Simulation summary

Calculations on HfZrSiP (space group R3m, no. 160) (using the HfZrAsP cell parameters) with r²SCAN yield an in-plane ρ0 × λ (⊥ c) of 15.25 10⁻¹⁶ Ω m² and a product of resistivity and electron mean free path along the c direction of 21.35 10⁻¹⁶ Ω m².
With HSE, we obtain for TiWCN (space group Amm2) a theoretical E_gap of 0.00 eV.
Calculations on Sc₄InB₂S (space group P6̄m2, no. 187) with GGA-PBEsol yield an elastic modulus C33 of 188.1 GPa, an elastic modulus C44 of 54.42 GPa, a Hill-averaged Poisson ratio of 0.312, a longitudinal sound velocity vl (polycrystalline) of 5.742 km/s, a shear sound speed (polycrystalline) of 3.000 km/s and a Debye temperature from elastic constants of 384.3 K.
With LDA, we obtain for Ag5Li (space group Pmmm) a formation enthalpy of -0.09 eV atom⁻¹.
When unstrained ZnSe (F-43m) is measured, the volume is 22.76 Å³/atom (diffraction). Calculations on ZnSe (zinc selenide) (uniaxial [110] strain of +1.5%) with CHGNet 0.3.0 (machine-learned potential) yield a mean atomic volume of 23.8 Å3/atom.
Calculations on Ba₄N₂BrI (space group R3̄m, no. 166) with GGA-PBEsol yield a hole conductivity effective mass (directional harmonic mean) of 1.357 m0, a polycrystalline shear modulus in the Voigt-Reuss-Hill approximation of 18.25 GPa, a modulus of elasticity (Hill average) of 47.78 GPa, an elastic modulus C11 of 62.83 GPa and an elastic modulus C12 of 29.40 GPa.
As measured, ZnWO4 (P2/c) has a highest zone-centre phonon of 908 cm⁻¹ (wolframite, monoclinic, powder, 300 K, Raman scattering). Calculations on sanmartinite (zinc tungstate) with HSE (remark: without LO-TO splitting) yield a highest optical phonon frequency at Γ of 927 1/cm.
With PET-OMat-S (machine-learned potential), we obtain for LiAlC₂O₆ (space group R3̄, no. 148) (remark: without LO-TO splitting) a highest optical phonon frequency at Γ of 1412 1/cm.
Calculations on Hf₂ZrPtS₈ (space group C2/m, no. 12) with r²SCAN yield a formation enthalpy of -1.41 eV atom⁻¹.
With r²SCAN, we obtain for SrYPt₂Zn (space group F222, no. 22) a theoretical E_gap of 0.00 eV.
Calculations on CaZn3O4 (space group R-3m) with LMBJ yield an electron effective mass of 0.38 m0.
Calculations on GdGa₃O₆ (space group R3, no. 146) (uniaxial [0001] strain of +2.4%) with MGGAC yield a theoretical E_gap of 3.66 eV.
Calculations on BaS3 (space group Aea2) (+2.4% uniaxial strain along [010]) with r²SCAN yield a total energy per atom referenced to zero strain of 1.422 meV/atom and a longitudinal stress in uniaxial tension (+) or compression (−) of 0.702 GPa.
With HSE, we obtain for BaRh₂P₂ (space group I4/mmm, no. 139) a near-Fermi-level density of states (DOS, window half-width ≈ 0.2 eV) of 0.439 states/eV per atom.
Calculations on Cu₄Zn₂Sn₂SeS₇ (space group Pm, no. 6) with PET-MAD-S 1.6+D3(BJ) (machine-learned potential) yield an incompressibility of 74 GPa.
With r²SCAN, we obtain for YBi₃O₄Se₂ (space group Amm2, no. 38) ((001) biaxial strain, ε = +1%) a softest optical mode frequency at q = 0 (negative if unstable) of 33.10 1/cm, a mean clamped-ion dielectric constant of 9.126 and a static refractive index n(0) averaged over directions of 3.021.
With WC, we obtain for AuCu (space group R3̄m, no. 166) a near-Fermi-level density of states (DOS, window half-width ≈ 0.2 eV) of 0.298 states/eV per atom, a ⟨vF⟩ of 11.45 10⁵ m/s, a direction-averaged Drude plasma frequency of 8.585 eV, a Drude plasma frequency for light polarized in the basal plane of 8.650 eV, a c-axis Drude plasma frequency of 8.453 eV and a mean ρ0 × λ over crystal directions of 8.018 10⁻¹⁶ Ω m².
Calculations on MnNb₂O₆ (manganese niobate) (space group C2/m, no. 12) with HSE yield a highest spin magnetic moment among all atomic sites of 4.411 Bohr magnetons.
With r²SCAN, we obtain for Ti₆PtAu (space group Pm3̄, no. 200) a mass density of 8.744 g cm⁻³, a mean distance to the closest neighbouring atom of 2.574 angstrom, an a-axis lattice constant of 5.053 angstrom and an average nearest-neighbor distance at the 12-coordinate Au site of 2.833 angstrom.
Calculations on BaMg2P2O8 (space group R-3) with PET-OMat-S+D3(BJ) (machine-learned potential) yield a polycrystalline shear modulus in the Voigt-Reuss-Hill approximation of 57.71 GPa, a modulus of elasticity (Hill average) of 139.3 GPa, an elastic modulus C11 of 207.9 GPa, an elastic modulus C12 of 61.68 GPa, an elastic modulus C13 of 38.36 GPa and an elastic modulus C33 of 89.48 GPa.
With HSE, we obtain for CsMg2Cl5 (space group C2) a Debye temperature from elastic constants of 115.4 K.
Calculations on wurtzite indium arsenide (space group P6₃mc, no. 186) (uniaxial [0001] strain of +0.8%) with rev-vdW-DF2 yield a total energy per atom referenced to zero strain of 0.509 meV/atom and a longitudinal stress in uniaxial tension (+) or compression (−) of 0.687 GPa.
With LDA, we obtain for O1-NiO2 (space group P-3m1) (+0.75% uniaxial strain along [1-100]) a mean atomic volume of 8.9 Å3/atom.
Calculations on Al₇P₃As₂Sb₂ (space group R3m, no. 160) with GFN1-xTB (tight binding) yield a mean atomic volume of 22.4 Å3/atom.